Computed values

When SiZrO4 (zircon, I41/amd) is measured, the formation enthalpy is -2033.4 kJ/mol (298 K).
Task: estimate the PBEsol result for SiZrO4 (R-3m).
Answer: ΔE_f -2.6 eV per atom

Task: estimate the HSE06 result for Ta3VO10 (Pm).
Answer: calculated energy band gap 2.2 eV

In the lab, MgF2 (rutile, P42/mnm) shows a highest zone-centre phonon of 511.2 cm⁻¹ (single crystal, 300 K, Raman spectroscopy).
Q: What does PET-MAD-S 1.6 (machine-learned potential) give for fluorite MgF2 (remark: without LO-TO splitting)?
A: The maximum zone-center phonon frequency (no LO-TO splitting) is 414 1/cm.

Measurements on SnO (tetragonal, P4/nmm) find a density of 6.446 g/cm³.
Task: estimate the PBE+D3(BJ) result for SnO (Pmn21).
Answer: density 5.974 g/cm3, mean nearest-neighbour (NN) spacing 2.149 angstrom, lattice constant a 3.347 angstrom, b lattice parameter 5.715 angstrom and shortest interatomic distance involving Sn 2.149 angstrom

Task: estimate the r2SCAN result for Sc3GaAl2N6 (Cm).
Answer: m_h* (harmonic average over directions) 1.545 m_0

Q: What does PET-OMat-S (machine-learned potential) give for In3GaYN5 (R3m)?
A: The elastic constant C44 is 26.02 GPa, the polycrystalline Poisson's ratio ν (Hill average) is 0.350, the longitudinal sound velocity v_l (polycrystalline) is 5.346 km/s, the S-wave velocity of the polycrystalline material is 2.567 km/s and the θ_D^el is 342.9 K.

Task: estimate the PET-OMat-S (machine-learned potential) result for W5Mo2 (Fmmm) (-3% (001) biaxial strain).
Answer: volume per atom 16 Å3/atom

Task: estimate the MACE-MPA-0 (machine-learned potential) result for CuCd2GaTe4 (Cm).
Answer: bulk modulus 38 GPa

Task: estimate the PBEsol result for WMoO6 (P4mm) (-2.4% biaxial strain in the (001) plane, other dimensions held).
Answer: E(ε) − E(0) 26.83 meV per atom and mean in-plane stress (negative in compression) -12.74 GPa

Task: estimate the SevenNet-l3i5 (machine-learned potential) result for ordered Mn3Al0.5In0.5 (Pm-3).
Answer: Voigt–Reuss–Hill shear modulus 56.03 GPa, E_VRH 146.7 GPa, elastic constant C11 251.0 GPa, elastic constant C12 66.50 GPa, elastic constant C44 39.66 GPa and polycrystalline Poisson's ratio ν (Hill average) 0.309

Experiment gives ScAl2 (Fd-3m) a melting point of 1693 K.
Task: estimate the PBEsol result for C15 ScAl2.
Answer: electronic density of states near the Fermi level (within about 0.2 eV) 0.616 states/eV per atom and melting temperature T_m 1639 K

In the lab, unstrained RbCd4As3 (R-3m) shows a = 4.475, c = 36.946 Å (200 K, diffraction).
Task: estimate the PBE result for RbCd4As3 (R-3m) (-1% (0001) biaxial strain).
Answer: lattice constant a 4.516 angstrom, length of lattice vector c 37.89 angstrom, density 5.658 g/cm3, mean nearest-neighbour (NN) spacing 2.817 angstrom, shortest As–neighbor distance in the first coordination shell 2.679 angstrom and first-shell As bond distance (max.) 3.262 angstrom

As measured, unstrained Cs2LiScCl6 (R-3m) has a volume of 27.66 Å³/atom (diffraction).
Q: What does PET-MAD-S 1.6 (machine-learned potential) give for Cs2LiScCl6 (R-3m) (+2.4% (10-10) biaxial strain)?
A: The volume per atom is 29 Å3/atom.

Task: estimate the PBE result for SrMnCO2 (Pmmm) (ε_[100] = -1%, uniaxial).
Answer: total magnetic moment per atom 0.0 Bohr magnetons per atom

Task: estimate the PBEsol result for MgGa2GeN4 (Pmm2).
Answer: first-shell N bond distance (max.) 2.094 angstrom

Task: estimate the LDA result for PbHg4Se5 (I4/mmm) (P = 3 GPa).
Answer: electronic density of states near the Fermi level (within about 0.2 eV) 0.432 states/eV per atom

Task: estimate the PET-MAD-S 1.6 (machine-learned potential) result for ordered Hf0.5Zr0.5B (P4/mmm).
Answer: Voigt–Reuss–Hill shear modulus 94.60 GPa, E_VRH 236.6 GPa, elastic constant C11 277.1 GPa, elastic constant C12 119.9 GPa, elastic constant C13 77.12 GPa and elastic constant C33 318.4 GPa

Task: estimate the PBEsol result for Mn3Ag2Al5 (P4/mmm).
Answer: density 6.092 g/cm3, mean nearest-neighbour (NN) spacing 2.631 angstrom, lattice constant a 2.787 angstrom and ⟨d_NN⟩ (Al site, 12-fold coordination) 2.715 angstrom

Q: What does PBE give for CsFeS2 (Immm) (+1.5% uniaxial strain along [010], other dimensions held) (remark: doubtful: it relaxed to a cell whose proportions differ from the given one's by over 8%)?
A: The average electron effective mass is 3.21 m_0.

Q: What does PBEsol give for ordered NaBr0.75Cl0.25 (Pm-3m)?
A: The static relative permittivity is 7.

Experiment gives Zn3InGaO6 (R-3m) an electron mass of 0.2 m_e (Seebeck coefficient against carrier density).
Task: estimate the r2SCAN result for Zn3InGaO6 (R3m).
Answer: average electron effective mass 0.22 m_0

Task: estimate the PBE result for CaSrHf2O6 (Amm2).
Answer: average electron effective mass 0.83 m_0

As measured, unstrained Cs2SnBr3I3 (cubic, Fm-3m) has a band gap of 1.43 eV.
Task: estimate the HSE06@PBE result for Cs2SnBr3I3 (R3m) (+2% (11-20) biaxial strain).
Answer: calculated E_g^dir 1.414 eV

Task: estimate the PBE result for AgAu2N (P4/mmm) (+1% biaxial (001) strain at constant perpendicular cell length) (remark: doubtful: it includes the strain energy of another functional's geometry).
Answer: E(ε) − E(0) -11.06 meV per atom